Simulation summary

compound & space group & case & functional & remark & result & expt. \\
\hline
PtPdTe4 (0 1 0) & C2/m, no. 12 & 6.1 Å slab & PBEsol & doubtful & density of states within about 0.2 eV of the Fermi level 0.393 states/eV per atom & - \\
HfCoNiSi2 & I-4m2, no. 119 & - & PBE & - & density of states within about 0.2 eV of the Fermi level 0.540 states/eV per atom; spin polarisation near the Fermi level 9.26 %; largest spin moment on one atom 0.527 μB & - \\
AlB2-type NbB2 & P6/mmm & (10-11) surface, 16.6 Å film & r2SCAN & - & density of states within about 0.2 eV of the Fermi level 0.266 states/eV per atom & - \\
NiCu5 & - & (010)-oriented slab, around 11 angstroms thick, outermost copper swapped out for iron & optB88-vdW & - & density of states within about 0.2 eV of the Fermi level 0.817 states/eV per atom; spin polarisation near the Fermi level -58.78 %; largest spin moment on one atom 2.856 μB & - \\
CoNiSi4 (1 1 0) & I41/amd, no. 141 & 3.8 Å slab & r2SCAN & - & density of states within about 0.2 eV of the Fermi level 0.444 states/eV per atom & - \\
Ni2Cu3 & I4/mmm & (110) surface, 3.5 Å film & PBEsol & - & density of states within about 0.2 eV of the Fermi level 1.219 states/eV per atom; spin polarisation near the Fermi level -65.20 %; largest spin moment on one atom 0.456 μB & - \\
4H-Cu (0001) & - & 18.7 Å slab & PBEsol+D3(BJ) & - & density of states within about 0.2 eV of the Fermi level 0.318 states/eV per atom & - \\
HfSTe & P3m1, no. 156 & - & LDA & - & density of states within about 0.2 eV of the Fermi level 0.240 states/eV per atom; mean Fermi velocity 4.008 10⁵ m/s & - \\
TiOCl & Pmmn, no. 59 & - & r2SCAN+D3(BJ) & - & density of states within about 0.2 eV of the Fermi level 0.519 states/eV per atom & - \\
VMo4 & Fmmm, no. 69 & - & PBE & - & density of states within about 0.2 eV of the Fermi level 0.557 states/eV per atom & - \\
Cr3Fe2 & C2/m, no. 12 & - & PBE & - & density of states within about 0.2 eV of the Fermi level 0.938 states/eV per atom; spin polarisation near the Fermi level 23.67 %; largest spin moment on one atom 1.770 μB & - \\
fluorite-type CoSi2 & Fm-3m & (111) surface, 15.3 Å film & PBEsol & - & density of states within about 0.2 eV of the Fermi level 0.463 states/eV per atom & - \\
Ge5Si3C2 & R3m & - & PBE+D3 & - & density of states within about 0.2 eV of the Fermi level 0.121 states/eV per atom & - \\
BaMnGe & P4/nmm, no. 129 & - & PBE & doubtful: this method may have relaxed the cell to another structure than the given one & density of states within about 0.2 eV of the Fermi level 0.733 states/eV per atom; spin polarisation near the Fermi level -39.94 %; largest spin moment on one atom 2.568 μB & ordered moment 3.7 μB (for Mn, by neutron diffraction) \\
delta′-NbN & P63/mmc & (10-10) surface, 7.7 Å film & PBEsol & - & density of states within about 0.2 eV of the Fermi level 0.462 states/eV per atom & - \\
Si5C3 & Cm, no. 8 & - & r2SCAN & - & density of states within about 0.2 eV of the Fermi level 0.113 states/eV per atom & - \\
PtSeTe & P3m1, no. 156 & freestanding sheet, 4 monolayers & rev-vdW-DF2 & - & density of states within about 0.2 eV of the Fermi level 0.321 states/eV per atom & - \\
VSe2 & P-3m1, no. 164 & freestanding sheet, 2 monolayers & r2SCAN & not the ground state & density of states within about 0.2 eV of the Fermi level 0.424 states/eV per atom; spin polarisation near the Fermi level 40.98 %; largest spin moment on one atom 1.089 μB & - \\
W2HfMoS4Se4 & Pm & sheet, 2 layers & LDA & - & density of states within about 0.2 eV of the Fermi level 0.379 states/eV per atom & - \\
SbAs & R3m & - & PBEsol & - & density of states within about 0.2 eV of the Fermi level 0.073 states/eV per atom & - \\
NbWO4 (1 0 0) & Cmmm, no. 65 & 10.5 Å slab & LDA & - & density of states within about 0.2 eV of the Fermi level 0.461 states/eV per atom & - \\
ZrMoTe8 & P422 & (100) surface, 13.1 Å film & revPBE & - & density of states within about 0.2 eV of the Fermi level 0.646 states/eV per atom & - \\
NbNiAl2 & I-4m2, no. 119 & - & PBE & - & density of states within about 0.2 eV of the Fermi level 0.847 states/eV per atom; mean Fermi velocity 2.907 10⁵ m/s & - \\
rutile VO2 & P42/mnm, no. 136 & - & r2SCAN+rVV10 & - & density of states within about 0.2 eV of the Fermi level 0.431 states/eV per atom; spin polarisation near the Fermi level 100 %; largest spin moment on one atom 0.877 μB & - \\